Calculated properties

| formula | symmetry | system | theory | remark | result | experiment |
|---|---|---|---|---|---|---|
| tetradymite-type Sb₂SeTe₂ | - | +1.5% equibiaxial strain in (0001) | PET-OMat-S+D3(BJ) (machine-learned potential) | - | lowest optical phonon at the zone centre (negative if imaginary) 51.73 cm⁻¹ | - |
| SrGeO₃ | R32, no. 155 | at a pressure of 20 GPa | HSE06@PBE | - | calculated smallest direct gap 3.843 eV | SrGeO3 (cubic perovskite, Pm-3m) at ambient pressure: smallest direct gap = 3.5 eV |
| In3AsSb2 | I-4m2 | - | PET-MAD-S 1.6 (machine-learned potential) | - | lowest optical phonon at the zone centre (negative if imaginary) 45.25 cm⁻¹ | - |
| Si₂CGe | R3m, no. 160 | +0.8% equibiaxial strain in (0001) | GGA-PBE | - | density of states within about 0.2 eV of the Fermi level 0.204 states/eV per atom; mean in-plane stress, positive in tension 0.819 GPa | - |
| Co₃IrSi₄ | R3, no. 146 | - | GGA-PBEsol | - | density 8.846 g/cm³; mean distance to the nearest neighbour 2.325 Å; lattice constant a 6.339 Å; lattice constant c 7.790 Å; mean distance from the Ir site to its 13 nearest neighbours 2.596 Å | - |
| Al3In | I4/mmm | +2% biaxial strain in the (001) plane, other dimensions held | GGA-PBEsol | - | mean distance to the nearest neighbour 2.999 Å; shortest distance from Al to its first shell of neighbours 2.999 Å; longest distance from Al to its first shell of neighbours 3.051 Å | - |
| Cd₄P₆ICl | C2, no. 5 | -1.6% equibiaxial strain in (010) | CHGNet 0.3.0 (machine-learned potential) | - | volume 24.0 Å³ per atom | - |
| CsCl-type MgPd | - | ε_[001] = +1%, uniaxial | PET-MAD-S 1.6 (machine-learned potential) | - | lowest optical phonon at the zone centre (negative if imaginary) 239.1 cm⁻¹ | - |
| ordered NiGe₀.₅Si₀.₅ | P2₁/m, no. 11 | - | GGA-PBEsol | - | density 7.257 g/cm³; mean distance to the nearest neighbour 2.292 Å; lattice constant a 5.219 Å; lattice constant b 3.385 Å; lattice constant c 5.650 Å; β of the conventional cell 90.09 ° | - |
| ordered Ta₀.₂₅Nb₀.₇₅W | Cmmm, no. 65 | applied [001]–[010] shear of +6.75% | r²SCAN | - | mean distance to the nearest neighbour 2.751 Å; shortest distance from Ta to its first shell of neighbours 2.796 Å; longest distance from Ta to its first shell of neighbours 3.489 Å | - |
| Ta₃W₂C₅ | I4/mmm, no. 139 | at a pressure of 4 GPa | GGA-PBE | - | volume 10.8 Å³ per atom | - |
| LiCuCo₂O₄ | C2/m, no. 12 | - | GGA-PBEsol | doubtful | hole mass (harmonic mean over directions) 3.759 m_e | - |
| SiC | P-6m2 | - | GGA-PBE | doubtful: it includes the strain energy of another functional's geometry | energy relative to the P3m1 structure 1308 meV/atom | - |
| Hf₂Ti₂TaN₅ | Imm2, no. 44 | - | GGA-PBEsol | - | volume 10.4 Å³ per atom | - |
| LuNbO₄ | P-4m2, no. 115 | - | GGA-PBE | - | volume 11.5 Å³ per atom | - |
| AgCoAl2 | R3m | - | GGA-PBE | - | density of states within about 0.2 eV of the Fermi level 0.738 states/eV per atom; mean Fermi velocity 3.490 10⁵ m/s; spin polarisation near the Fermi level -45.97 %; largest spin moment on one atom 1.115 μB | - |
| Ga2TeSe | R-3m | +2% biaxial strain in the (11-20) plane | SCAN | - | calculated band gap 0.00 eV | GaTe0.5Se0.5 (alloy, monoclinic, C2/m): band gap = 1.8 eV (nanostructure, photoluminescence) |
| In₅B₂Sb₇ | R3m, no. 160 | - | MACE-MPA-0 (machine-learned potential) | - | volume 31.0 Å³ per atom | - |
| ordered Si₀.₅Ge₀.₅ | P-6m2, no. 187 | - | GFN1-xTB (tight binding) | - | shear modulus (Hill average) 38.19 GPa; Young's modulus (Hill average) 98.57 GPa; elastic constant C11 134.6 GPa; elastic constant C12 57.80 GPa; elastic constant C13 43.30 GPa | - |
| FePtPdNi | Pmmm, no. 47 | -2.4% equibiaxial strain in (100) | GGA-PBEsol | - | volume 12.8 Å³ per atom | - |
| LuFeAl2O6 | R32 | - | r²SCAN | not the ground state | calculated band gap 1.20 eV | - |
| ordered Zr₀.₅Ti₀.₅Si | Pmmn, no. 59 | at a pressure of 8 GPa | GGA-PBE | - | density of states within about 0.2 eV of the Fermi level 0.371 states/eV per atom | - |
| Zn₅S₂Se₂Te | R3m, no. 160 | +0.8% equibiaxial strain in (0001) | PET-OMat-S (machine-learned potential) | - | volume 23.6 Å³ per atom | - |
| Ta3Nb5N8 | P3m1 | - | GGA-PBE | doubtful: it includes the strain energy of another functional's geometry | formation energy -1.16 eV per atom | - |
| RuNi | P4/mmm, no. 123 | applied [001]–[100] shear of +4.5% | LDA | without LO-TO splitting | highest zone-center phonon 266 cm⁻¹ | - |
| WMoO6 | P4cc | -1.6% biaxial strain in the (001) plane | MACE-MPA-0 (machine-learned potential) | without LO-TO splitting | highest zone-center phonon 1002 cm⁻¹ | - |
| NbMoAs2 | Pmm2 | +1% biaxial strain in the (010) plane | GGA-PBEsol | - | volume 16.7 Å³ per atom | - |
| α-Ga₂O₃ | R-3c, no. 167 | ε_[1-100] = -0.75%, uniaxial | GGA-PBEsol | - | lattice constant a 4.982 Å; lattice constant c 13.48 Å; density 6.412 g/cm³; mean distance to the nearest neighbour 1.927 Å; shortest distance from O to its first shell of neighbours 1.926 Å; longest distance from O to its first shell of neighbours 2.086 Å | unstrained Ga2O3 (corundum type, R-3c): a = 4.98, c = 13.49 Å; unstrained Ga2O3 (α (corundum), R-3c): density = 6.4762 g/cm³ (297 K, X-ray density) |
| AlYO₃ | P3m1, no. 156 | - | SevenNet-l3i5 (machine-learned potential) | - | lowest optical phonon at the zone centre (negative if imaginary) 130.6 cm⁻¹ | - |
| Ni3Ag3Sn2 | Pm | +3% biaxial strain in the (001) plane, other dimensions held | LDA | - | density of states within about 0.2 eV of the Fermi level 0.547 states/eV per atom; energy relative to the unstrained cell 26.88 meV/atom; mean in-plane stress, positive in tension 8.688 GPa | - |
| FeS | F-43m | - | PW91 | - | calculated band gap 0.00 eV | FeS (phase not stated): band gap = 0.1 eV |
| M'-DyTaO₄ | - | ε_[010] = -3%, uniaxial | GGA-PBEsol | not the ground state | largest spin moment on one atom 4.843 μB; energy relative to the unstrained cell 6.003 meV/atom; uniaxial stress, positive in tension -5.151 GPa | - |